According to r2SCAN+rVV10, cubic CaAg$_{2}$Sn (Fm$\bar{3}$m, No. 225) has a D(E) averaged from about 0.2 eV below to about 0.2 eV above E$_{F}$ of 0.207 states/eV per atom. According to PET-OMat-S (machine-learned potential), CuIn2PS2 (I-4m2) has a lowest ω$_{opt}$(Γ) (< 0 if imaginary) of 56.23 cm⁻¹, an average κ$_{L}$ at 300 K of 8.086 W/(m K), a lattice contribution to the thermal conductivity normal to the c axis at 300 K of 8.777 W/(m K), a lattice contribution to the c-axis thermal conductivity at 300 K of 6.706 W/(m K) and an average κ$_{L}$ at 300 K (isotopically pure) of 8.111 W/(m K). According to PBEsol, rhombohedral Sc$_{2}$RuCo$_{3}$ (R$\bar{3}$m, No. 166) has a lowest ω$_{opt}$(Γ) (< 0 if imaginary) of 122.4 cm⁻¹. At the HSE06 level, ScNaS2 (R-3m) (on the lattice of ScCuS2) shows a theoretical band gap E$_{g}$ of 3.30 eV. At the SOGGA level, tetragonal HfTiNbSn (P4mm, No. 99) shows a volume of 18.8 Å3/atom. Measurements on unstrained BiFeO3 (perovskite, R3c) find an ordered moment of 3.7 μB (for Fe, neutron diffraction). At the HSE06 level, alpha-BiFeO$_{3}$ (-2% biaxial strain in the (0001) plane) shows a theoretical smallest direct gap of 3.650 eV, a largest local spin magnetic moment μ$_{spin}$ of 4.049 μB, an E(ε) − E(0) of 10.28 meV per atom and a direction-averaged in-plane stress σ$_{ip}$ (positive for tension) of -6.713 GPa. According to PBEsol, cubic SrZrF$_{6}$ (Fm$\bar{3}$m, No. 225) has a lowest ω$_{opt}$(Γ) (< 0 if imaginary) of 29.15 cm⁻¹, a one-third of the trace of the high-frequency dielectric tensor of 1.920, an orientationally averaged refractive index in the long-wavelength limit of 1.386 and a refractive index difference n$_{e}$ − n$_{o}$ of 0.000. At the TM level, Ta2Nb4Mo3W3 (Cm) shows a D(E) averaged from about 0.4 eV below to about 0.4 eV above E$_{F}$ of 0.767 states/eV per atom. At the HSE06 level, rhombohedral CsNa$_{2}$P (R3m, No. 160) (remark: doubtful: it includes the strain energy of another functional's geometry) shows an E$_{f}$ of -0.29 eV/atom. At the PET-OMAD-S (machine-learned potential) level, rhombohedral ordered PbS$_{0.25}$Se$_{0.5}$Te$_{0.25}$ (R3m, No. 160) (at 1.5 GPa) (remark: without LO-TO splitting) shows an ω$_{max}$(Γ) of 192 cm⁻¹. According to WC, HfTa5C6 (P-3m1) has a D(E) averaged from about 0.4 eV below to about 0.4 eV above E$_{F}$ of 0.298 states/eV per atom. At the PET-OMat-S (machine-learned potential) level, monoclinic TlSeS (P2$_{1}$/c, No. 14) (remark: without LO-TO splitting) shows an ω$_{max}$(Γ) of 292 cm⁻¹. In experiments on Ti3N4 (phase not stated), the optical gap is 0.93 eV. According to HSE06, orthorhombic Ti$_{3}$N$_{4}$ (Pnma, No. 62) has a theoretical band gap E$_{g}$ of 0.94 eV. At the r2SCAN level, orthorhombic Ca$_{2}$AuNi$_{2}$ (Immm, No. 71) shows a theoretical band gap E$_{g}$ of 0.00 eV. At the PBEsol level, trigonal Zn$_{6}$S$_{5}$Te (P3m1, No. 156) shows a G$_{VRH}$ of 31.39 GPa, an E$_{Hill}$ of 82.13 GPa, a C11 of 116.0 GPa, a C12 of 52.31 GPa and a C13 of 41.60 GPa. At the PBEsol level, rhombohedral Zr$_{2}$RuCo$_{3}$ (R$\bar{3}$m, No. 166) shows a bulk modulus B$_{0}$ of 215 GPa. At the LDA level, orthorhombic Mg$_{3}$Rh$_{2}$Ir (Cmmm, No. 65) shows an E$_{f}$ of -0.37 eV/atom. At the r2SCAN level, trigonal MoTi$_{2}$SiC$_{4}$ (P3m1, No. 156) shows a lowest ω$_{opt}$(Γ) (< 0 if imaginary) of 99.04 cm⁻¹. According to r2SCAN, cubic Na$_{2}$AuCl (Fm$\bar{3}$m, No. 225) has a hole eff. mass (directional harmonic avg.) of 0.478 mₑ. At the PET-MAD-S 1.6 (machine-learned potential) level, orthorhombic InAl$_{2}$As$_{3}$ (Imm2, No. 44) (-3.6% biaxial strain in the (001) plane, other dimensions held) shows an E(ε) − E(0) of 30.26 meV per atom and a direction-averaged in-plane stress σ$_{ip}$ (positive for tension) of -5.926 GPa. At the DD-r2SCANH level, CuAu-ordered GaAlN2 (P-4m2) shows a theoretical band gap E$_{g}$ of 4.78 eV. At the PBEsol level, NiCu2Al3 (P-3m1) shows a basal-plane ρλ of 11.78 10⁻¹⁶ Ω m², a c-axis resistivity scaling figure of merit (ρ$_{0λ}$) of 12.91 10⁻¹⁶ Ω m², a VRH Poisson's ratio of 0.314, a speed of sound (longitudinal, polycrystalline) of 6.238 km s⁻¹, a transverse sound velocity v$_{t}$ of the polycrystalline aggregate of 3.246 km s⁻¹ and a Debye temperature Θ$_{D}$ from the average sound velocity of 467.0 K. According to r2SCAN, rhombohedral Ag$_{2}$CaSnCl$_{6}$ (R3, No. 146) has a lowest ω$_{opt}$(Γ) (< 0 if imaginary) of 41.94 cm⁻¹, a one-third of the trace of the high-frequency dielectric tensor of 3.696, an orientationally averaged refractive index in the long-wavelength limit of 1.923 and a refractive index difference n$_{e}$ − n$_{o}$ of -0.024. According to WC, w-BAs (-1.5% uniaxial strain along [0001]) has an E(ε) − E(0) of 3.727 meV per atom and a σ (uniaxial, tension positive) of -5.822 GPa. In experiments on BaSi2 (Pnma), the smallest direct gap is 1.39 eV (film, 500 nm, 295 K, direct absorption edge from photocurrent spectrum). At the r2SCAN level, orthorhombic BaSi$_{2}$ (+0.8% biaxial strain in the (010) plane) shows a theoretical smallest direct gap of 1.176 eV. When unstrained Sr2CuO3 (Immm) is measured, the volume is 14.54 Å³/atom (diffraction). According to PBEsol, orthorhombic Sr$_{2}$CuO$_{3}$ (Immm, No. 71) (-1% uniaxial strain along [001]) has a volume of 14.1 Å3/atom. According to DD-PBE0, AuK₄RbSb₂ (R3̄m) has a theoretical band gap E$_{g}$ of 1.62 eV. At the PBEsol level, tetragonal SrMgAuSi$_{2}$ (I$\bar{4}$m2, No. 119) shows a basal-plane ρλ of 19.31 10⁻¹⁶ Ω m², a c-axis resistivity scaling figure of merit (ρ$_{0λ}$) of 21.28 10⁻¹⁶ Ω m², a VRH Poisson's ratio of 0.223, a speed of sound (longitudinal, polycrystalline) of 4.873 km s⁻¹, a transverse sound velocity v$_{t}$ of the polycrystalline aggregate of 2.910 km s⁻¹ and a Debye temperature Θ$_{D}$ from the average sound velocity of 353.5 K. According to MS-PBEl, tetragonal Mg$_{2}$GeSe$_{4}$ (I$\bar{4}$2m, No. 121) (remark: doubtful) has a hole eff. mass (directional harmonic avg.) of 1.537 mₑ. At the HSE06 level, SrCuZn2In (Imm2) shows an E$_{f}$ of -0.22 eV/atom. According to LAK, Nb5TaIr2 (P-4m2) (remark: doubtful: it includes the strain energy of another functional's geometry) has an E$_{f}$ of -0.55 eV/atom. At the MS-B86bl level, Be2Zr (P6/mmm) shows a volume of 13.7 Å3/atom.